Calculated properties

orthorhombic yttrium orthoborate (YBO₃) (C222₁, no. 20); DD-r2SCANH with spin-orbit coupling; calculated band gap: 7.8 eV
orthorhombic AuTe₂Br (Cmcm, no. 63); HSE; calculated band gap: 0.6 eV
Mn2BeB2 (P4/mbm); r²SCAN; frequency of the highest optical mode at q = 0 neglecting LO–TO splitting: 929 1/cm
tetragonal intermetallic V₂WRe₂ (I4mm, no. 107), spin polarization neglected; r²SCAN; volume: 14 Å^3/atom
orthorhombic bismuth antimonide (Bi₃Sb) (Pnma, no. 62); r2SCAN+D4; theoretical density: 9.06 g/cm^3; signed distance to the hull of all other phases (positive above): 33 meV atom⁻¹; electronic density of states at the Fermi level N(EF): 0.10 per eV per atom
MgMoN2 (P63/mmc); r²SCAN; volume: 10 Å^3/atom [measured: volume = 9.68 Å³/atom (298 K, diffraction)]
orthorhombic chromous orthosilicate (Cr₂SiO₄) (Fddd, no. 70), double counting: following, kelvin: 600; PBEsol+DMFT at 600 K; magnetic-ion share of the DOS at whichever edge of that gap has the smaller share: 79 %
monoclinic lithium manganese fluoride (LiMnF₄) (P2/c, no. 13); r2SCAN+rVV10; calculated band gap: 1.8 eV
hexagonal intermetallic BaTl₂ (P6₃/mmc, no. 194); GGA-PBE; volume: 36 Å^3/atom
trigonal lithium silver lutetium chloride (Li₂AgLuCl₆) (P3̄1c, no. 163); r²SCAN; net magnetization: 0.0 μB per atom
cubic cesium potassium nickel fluoride (Cs₂KNiF₆) (Fm3̄m, no. 225); r²SCAN; enthalpy of formation: -2.7 eV per atom
triclinic sodium cobalt oxide (Na₂Co₅O₁₀) (P1̄, no. 2); r2SCAN+U; theoretical density: 4.38 g/cm^3; signed distance to the hull of all other phases (positive above): 30 meV atom⁻¹
ZrVO4 (Cmmm); r2SCAN+U; max. atomic moment: 0.83 μ_B; magnetization: 0.00 T; E(lowest non-FM order) − E(FM): -1 meV per magnetic atom
NaCl3 (Pa-3); r²SCAN; enthalpy of formation: -1.0 eV per atom
rhombohedral intermetallic Y₂Fe₃Co (R3̄m, no. 166); r²SCAN; max. atomic moment: 2.68 μ_B; magnetization: 0.81 T; magnitude of the spin polarization at the Fermi level: 16 %; E(lowest non-FM order) − E(FM): 149 meV per magnetic atom
BaCu3H5 (I4/mcm); r²SCAN; net magnetization: 0.0 μB per atom
LiGa (P63/mmc); r²SCAN; shear modulus: 39 GPa; elastic modulus: 89 GPa
tetragonal sodium tetrathiosilicate (Na₄SiS₄) (P4̄2₁c, no. 114); GGA-PBE; enthalpy of formation: -1.1 eV per atom
orthorhombic manganese cobalt boride (Mn₃Co₃B₂) (Pmmm, no. 47); r²SCAN; enthalpy of formation: -0.3 eV per atom
orthorhombic Mg₂Zn₂TeSe₃ (Fmm2, no. 42); HSEsol; volume: 26 Å^3/atom
orthorhombic Cs₂BeSiS₄ (F222, no. 22); GGA-PBE; net magnetization: 0.0 μB per atom
triclinic gallium(III) phosphate (GaPO₄) (P1, no. 1); r²SCAN; net magnetization: 0.0 μB per atom
triclinic lead zirconium oxide (PbZr₃O₈) (P1, no. 1); r²SCAN; theoretical density: 7.12 g/cm^3; signed distance to the hull of all other phases (positive above): 36 meV atom⁻¹; cohesive energy: 6.56 eV per atom
rhombohedral Sr₃LaCo₂Fe₂O₁₂ (R3, no. 146); r2SCAN+U; theoretical density: 6.05 g/cm^3; signed distance to the hull of all other phases (positive above): 16 meV atom⁻¹; electronic density of states at the Fermi level N(EF): 0.10 per eV per atom